DFT results

* ordered AgZnIn₀.₅Ga₀.₅ (Pm, No. 6): HSEsol computed band gap 0.0 eV
* RhCu₄ (I4/m, No. 87): LDA (remark: doubtful: the average over energy may be far from the value at the Fermi level itself, and can even change the other way) density of states within about 0.4 eV of the Fermi level 0.653 states/eV per atom
* NdPt₂Ge₂ (I4/mmm, No. 139): PBEsol+SOC density of states within about 0.4 eV of the Fermi level 1.842 states/eV per atom, largest spin moment on one atom 3.051 μB, largest orbital moment on one atom, in size 2.349 μB
* Ni₂Zn₂Ge (P3̄m1, No. 164): MACE-MPA-0 (machine-learned potential) elastic constant C44 51.67 GPa, Poisson's ratio (Hill average) 0.313, longitudinal speed of sound in a polycrystal 4.980 km/s, transverse speed of sound in a polycrystal 2.598 km/s, elastic Debye temperature 358.6 K
* W₄Cr (R3̄m, No. 166): LDA computed band gap 0.0 eV
* BaPd₂Ga (R3̄m, No. 166): SevenNet-0 (machine-learned potential) bulk modulus 57 GPa
* ordered Pd₃Se₀.₅S₀.₅ (C2/m, No. 12), superlattice period 2 + 2: r²SCAN computed band gap 0.0 eV
* ordered Li₀.₅Na₀.₅TaSe₃ (Amm2, No. 38): PBEsol electron effective mass 0.66 m_e
* TaCoPtAl (Pmma): EAM (force field) shear modulus (Hill average) 50.62 GPa, Young's modulus (Hill average) 138.3 GPa, highest zone-centre vibration of the computed cell 318.2 cm⁻¹, Poisson's ratio (Hill average) 0.366, longitudinal speed of sound in a polycrystal 4.304 km/s, transverse speed of sound in a polycrystal 1.980 km/s
* In₃Ga₃P₄As₂ (C222, No. 21), superlattice period 1 + 1: HSE06 volume 24 Å³/atom
* MgCdTeSe (P4/mmm), 1 + 1 superlattice: LDA density of states within about 0.4 eV of the Fermi level 0.249 states/eV per atom
* MoFePt₂ (P4/mmm, No. 123): LDA bulk modulus 279 GPa
* Pd₃Pt₃Cu₄ (P2/c, No. 13), superlattice period 2 + 2: HSE06 volume 14 Å³/atom
* Na4SiGeO6 (Cm), 2 + 2 superlattice: LDA formation energy -2.3 eV/atom
* AgC₂N₃ (silver(I) dicyanamide) (Cmcm, No. 63): HSE06+D3 (remark: doubtful: two programs disagree under rev-vdW-DF2) lattice constant a 3.618 Å, lattice constant b 6.351 Å
* IrNi₃ (Imm2, No. 44): PBEsol formation energy 0.0 eV/atom
* SnSeS (P3m1, No. 156), superlattice period 3 + 3: LDA volume 23 Å³/atom
* LiCuAl2Se2S2 (P-4), 2 + 2 superlattice: LDA (remark: doubtful: it includes the strain energy of another functional's geometry) formation energy -1.0 eV/atom
* ordered InAsTe₀.₅S₀.₅Se₂ (P3m1, No. 156), superlattice period 1 + 1: r2SCAN+rVV10 volume 25 Å³/atom
* Ir₄GaSn₂Pb (P6̄m2, No. 187), superlattice period 2 + 2: PBEsol volume 19 Å³/atom
* cubic perovskite yttrium monoaluminate (Pm3̄m, No. 221): PBEsol mean electronic relative permittivity 4.682, onset of strong absorption (10 per μm) 4.634 eV, reflectance at 589 nm 14.77 %, refractive index at 589 nm 2.249, extinction coefficient at 589 nm 0.000, refractive index at 193 nm 2.495 [observed: YAlO3 (Pnma): refractive index = 1.95 (298 K, Ce-activated); YAlO3 (orthorhombic distorted perovskite (Pbnm), Pnma): electronic permittivity = 3.677 (single crystal, along a, 300 K, spectroscopic ellipsometry)]
* Zr₂SnPt (Amm2, No. 38), superlattice period 3 + 3: PBEsol density 9.975 g/cm³, mean distance to the nearest neighbour 2.770 Å, lattice constant a 12.67 Å, lattice constant b 3.713 Å, lattice constant c 10.54 Å, mean distance from Sn to its 9 nearest neighbours 2.962 Å
* Ni2MnFe (Pmmm), 3 + 3 superlattice: PBEsol (remark: doubtful) density 8.709 g/cm³, mean distance to the nearest neighbour 2.463 Å, lattice constant a 3.496 Å, lattice constant b 3.545 Å, lattice constant c 10.53 Å, mean distance from Fe to its 12 nearest neighbours 2.484 Å
* MoSi2-type Au₂Al: vdW-DF-cx formation energy -0.3 eV/atom [observed: Au2Al (phase not stated): formation enthalpy = -25 kcal/mol (298 K)]
* Ba2TaNbO6 (Pmma), 2 + 2 superlattice: r²SCAN volume 14 Å³/atom
* TiRh₄Cd₂Al (P4/mmm, No. 123): PET-MAD-S 1.6 (machine-learned potential) shear modulus (Hill average) 64.49 GPa, Young's modulus (Hill average) 172.2 GPa, elastic constant C11 266.1 GPa, elastic constant C12 115.0 GPa, elastic constant C13 139.6 GPa, elastic constant C33 244.3 GPa
* WO₂ (tungsten(IV) oxide) (Pnma, No. 62): r²SCAN formation energy -1.8 eV/atom [observed: WO2 (P21/c): formation enthalpy = -562.8 kJ/mol]
* ordered MoAs₀.₅P₀.₅ (Pmm2, No. 25), superlattice period 1 + 1: r²SCAN formation energy -0.5 eV/atom
* SrLiCuO₂ (P4̄m2, No. 115), superlattice period 2 + 2: r²SCAN formation energy -1.9 eV/atom
* MgHfNbC (P2/c, No. 13), superlattice period 2 + 2: OFR2 density of states within about 0.4 eV of the Fermi level 0.576 states/eV per atom
* InAsSSe₂ (P3m1, No. 156): rev-vdW-DF2 (remark: doubtful) hole mass (harmonic mean over directions) 0.578 m_e
* TaNbGa (I4mm): r²SCAN formation energy -0.2 eV/atom